compound	symmetry	system	functional	remark	result	experiment
MgCd2ZnO4	P3m1, no. 156	biaxially strained by -1.5% in the (11-20) plane	LDA	doubtful: the gap is so narrow that the bands may be inverted	average electron effective mass 0.10 m_0	-
Ti4FeIr2Co	R-3m, no. 166	-	RPBE	-	DOS within ~0.2 eV of E_F 0.616 states/eV per atom; spin polarization P close to the Fermi level 49.57 %; largest local magnetic moment (spin contribution) 1.328 μB	-
Ga2AlN3	P3m1, no. 156	-	SevenNet-0 (machine-learned potential)	-	arithmetic mean of the Voigt and Reuss shear moduli 92.06 GPa; Hill-averaged Young's modulus 237.4 GPa; elastic constant C11 344.7 GPa; elastic constant C12 127.5 GPa; elastic constant C13 94.41 GPa; elastic constant C33 367.2 GPa	-
NbPtTe4	P2/m, no. 10	-	r2SCAN+D3(BJ)	-	DOS within ~0.2 eV of E_F 0.603 states/eV per atom	-
Ba2ZrTiO6	Amm2, no. 38	biaxially strained by +3% in the (001) plane	HSE06	-	calculated E_g 4.15 eV	unstrained Ba2ZrTiO6 (alloy, Pm-3m): band gap 3.3 eV (diffuse reflectance)
AlB3N2P2	P3m1	-	GLLB-SC	doubtful: the gap is so narrow that the bands may be inverted	average electron effective mass 0.04 m_0	-
LuCuNiGe2	P4/nmm, no. 129	-	GGA-PBE	-	largest local magnetic moment (spin contribution) 0.000 μB	-
LaBiFe2O6	R3, no. 146	-	TPSS	-	reciprocal of the direction-averaged inverse hole effective mass 2.105 m_0; largest local magnetic moment (spin contribution) 1.277 μB	-
Ni4GeSi3	R3, no. 146	+1% biaxial (0001) strain at constant perpendicular cell length	GGA-PBE	-	DOS within ~0.2 eV of E_F 0.370 states/eV per atom; energy difference ΔE with respect to the unstrained lattice 2.712 meV atom⁻¹; avg. in-plane stress (+ = tension) 3.483 GPa	-
AlBN2	P3m1	-3% biaxial strain in the (0001) plane	PET-OMAD-S (machine-learned potential)	-	energy difference ΔE with respect to the unstrained lattice 28.99 meV atom⁻¹; avg. in-plane stress (+ = tension) -20.00 GPa	-
CaCdCo4O8	F-43m	+1% biaxial strain in the (001) plane	GGA-PBE	-	mass per unit volume 5.623 g/cc; avg. NN distance r_NN 1.973 Å; shortest Co–neighbor distance in the first coordination shell 1.935 Å; maximum first-shell bond length around cobalt 1.969 Å; relative change in the (001) interplanar spacing -1.585 %	-
TiO2	P3_121, no. 152	-	GGA-PBE	-	ε_∞ (isotropic average) 3.658; n_avg (long-wavelength limit, mean over directions) 1.913; refractive index difference n_e − n_o 0.036	TiO2 (anatase, I41/amd): refractive index 2.52 (mean index); TiO2 (rutile, P42/mnm): electronic permittivity 7, size of the birefringence 0.287 (visible)
NaSrGa6	P4/mmm, no. 123	-	LDA	-	DOS within ~0.2 eV of E_F 0.457 states/eV per atom	-
Al5GaN6	P31m, no. 157	-	GGA-PBE	-	static dielectric constant κ 9.1	-
Sn2CdSe3	P-3m1	-	GGA-PBE	-	ΔH_f -0.44 eV per atom	-
ZrCl4	P2/c, no. 13	-	PBE+D3(BJ)	-	minimum optical phonon frequency ω_min at the Γ point (imaginary modes negative) 42.67 1/cm; ε_∞ (isotropic average) 3.372; n_avg (long-wavelength limit, mean over directions) 1.836	-
Sb2S3	Pnma, no. 62	+0.75% uniaxial deformation along [010]	PBE+D3(BJ)	without LO-TO splitting	ω_max(Γ) 324 1/cm	-
Cd2PI	R3m, no. 160	-	LDA	without LO-TO splitting	ω_max(Γ) 305 1/cm	-
ZrSi5N8	Pm, no. 6	-	HSE06@PBE	-	calculated smallest valence-to-conduction band gap at the same k-point 4.079 eV	-
SrAl2HfO6	Imm2	on the lattice of BaAl2HfO6	GGA-PBE	-	reciprocal of the direction-averaged inverse hole effective mass 1.181 m_0	-
LaYLu2O6	Pm	+1% uniaxial strain along [100]	revPBE	-	average electron effective mass 0.62 m_0	-
Sr2ZrRuO6	I4/m	+2.4% uniaxial strain along [100]	AM05	-	magnetization M 0.20 μB/atom	-
β-Si3N4	-	initial space group P63/m	GGA-PBE	-	cell parameter a 7.661 Å; unit-cell edge length c 2.925 Å; mass per unit volume 3.134 g/cc; avg. NN distance r_NN 1.744 Å; shortest interatomic distance involving Si 1.742 Å	a = 7.608, c = 2.91 Å (β), density 3.2 g/cm³ (ceramic, hot-pressed, >95% Si3N4)
MoGa4	Immm, no. 71	P = 2 GPa	GGA-PBEsol	-	volume per atom 16.6 Å^3/atom	-
Ba2HfZrO6	P4/mmm, no. 123	-	GGA-PBEsol	-	arithmetic mean of the Voigt and Reuss shear moduli 104.1 GPa; Hill-averaged Young's modulus 258.9 GPa; elastic constant C11 335.4 GPa; elastic constant C12 84.51 GPa; elastic constant C13 84.46 GPa	-
tetragonal GeO2	-	-1.6% uniaxial deformation along [100]	GGA-PBE	-	minimum optical phonon frequency ω_min at the Γ point (imaginary modes negative) 153.3 1/cm	-
ZrSnSe4	P2/m	-	LDA	-	D(E_F) 0.269 states/eV per atom	-
SbNbTe4	Cmmm	-	MACE-MPA-0 (machine-learned potential)	doubtful: it relaxed to a cell whose proportions differ from the given one's by over 8%	volume per atom 33.7 Å^3/atom	-
TiNi	P4/nmm, no. 129	biaxially strained by +2% in the (001) plane	GGA-PBEsol	-	volume per atom 13.4 Å^3/atom	unstrained TiNi (P21/m): volume 13.70 Å³/atom (diffraction)
TaWMoN3	P3m1, no. 156	-	PET-OMAD-S (machine-learned potential)	-	elastic constant C44 122.2 GPa; ν_VRH 0.309; speed of sound (longitudinal, polycrystalline) 6.255 km/s; polycrystalline shear wave velocity 3.289 km/s; θ_D from the mean sound velocity 504.6 K	-
HfTaSe4	P2/m, no. 10	biaxially strained by -1.2% in the (100) plane	LAK	-	DOS within ~0.2 eV of E_F 0.303 states/eV per atom	-
TiAl	P-6m2, no. 187	biaxially strained by +2% in the (0001) plane	PET-OMat-S (machine-learned potential)	-	energy difference ΔE with respect to the unstrained lattice 7.137 meV atom⁻¹; avg. in-plane stress (+ = tension) 3.026 GPa	-